Computed values

r²SCANh predicts that Cu2CaS2 (space group P-3m1) has a formation energy per atom of -1.2 eV per atom. DD-RSH-CAM with spin-orbit coupling gives B2 thallium bromide a calculated bandgap energy of 2.2 eV. Measurements on it find a band gap of 2.66 eV (CsCl structure, 4.2 K, indirect, X6+ to R6-). r²SCAN predicts that GaCaSi (space group P6_3/mmc) has a volume of 22 Å^3/atom. GGA-PBEsol gives Ga2Ru2Ac (space group I4/mmm) an excess of occupied over unoccupied states in the immediate vicinity of EF of 49 % and a smaller of the densities of states just below and just above the Fermi level of 0.46 per eV per atom. r²SCAN+U predicts that MnCoMgF6 (space group C2/m) has a magnetic moment of 0.6 Bohr magnetons per atom. r²SCAN+U gives TcVCl5F (space group P1) a formation energy per atom of -1.5 eV per atom. r²SCANh gives β-MnS (space group F-43m) a formation energy per atom of -1.2 eV per atom. Experiment gives it a formation enthalpy of -47.6 kcal/mol (β, sphalerite, 298 K). r²SCAN+rVV10 predicts that NaKSi8 (space group Pm) has a volume of 21 Å^3/atom. GGA-PBE predicts that La2OS (space group R-3m) has a magnetic moment of 0.0 Bohr magnetons per atom. r²SCAN+U predicts that NbCr2O6 (space group C2/m) (remark: the magnetic order is undecided) has a magnetic moment of 0.0 Bohr magnetons per atom. r²SCAN+rVV10 predicts that Fe2OBr (space group P4/mmm) has a calculated bandgap energy of 0.0 eV. r²SCAN+U+rVV10 gives TcVCl6 (space group P-1) a calculated lowest direct bandgap of 1.10 eV. r²SCAN+rVV10 predicts that Be3MgSe4 (space group P-43m) has a volume of 19 Å^3/atom. HSE gives WTiTl2O6 (space group R3m) a calculated bandgap energy of 2.4 eV. r²SCAN gives BiPd (space group P6_3/mmc) a ρ_calc of 11.58 g cm⁻³, a cohesive energy of the solid of 3.39 eV per atom and a DOS at EF of 0.435 per eV per atom. As measured, BiPd (sobolevskite, P63/mmc) has a density of 11.88 g/cm³ (X-ray density). r²SCAN gives AlRe5HfLu2 (space group R-3m) a volume of 18 Å^3/atom. r²SCANh predicts that MgCuLiS2 (space group P-3m1) has a calculated lowest direct bandgap of 2.76 eV, a ρ_calc of 3.40 g cm⁻³ and an E_hull (compound itself excluded from the hull) of 27 meV atom⁻¹. GGA-PBE gives half-Heusler NiMnSb (space group F-43m) a site magnetic moment (max.) of 3.62 μB, a net magnetization of 0.90 T, an absolute spin polarisation at the Fermi level of 100 % and an E(lowest non-FM order) − E(FM) of 180 meV per magnetic atom. In the lab, NiMnSb (F-43m) shows an ordered moment of 3.85 μB (for Mn, XMCD sum rules) and a saturation magnetisation of 0.84 T (cubic, 298 K). r²SCAN gives Tl2RhLi (space group P4/mmm) a volume of 19 Å^3/atom. HSE gives Tm3ScS6 (space group R3) (remark: 4f levels left out) a calculated lowest direct bandgap of 3.45 eV. spin-polarised G0W0 from r²SCAN gives CrVO3 (space group R32) (start: r²SCAN) an E(lowest empty d) − E_CBM (G0W0, r2SCAN starting point) of 0.00 eV. r²SCAN+U predicts that thallium manganese chloride (TlMnCl3) (space group P4/mbm) has a volume of 25 Å^3/atom. r²SCAN gives CoFeP2 (space group Pmc2_1) a volume of 11 Å^3/atom. GGA-PBE gives YSbF8 (space group P4_2/mmc) a ρ_calc of 2.90 g cm⁻³, an E_hull (compound itself excluded from the hull) of -16 meV atom⁻¹ and a cohesive energy of the solid of 4.58 eV per atom.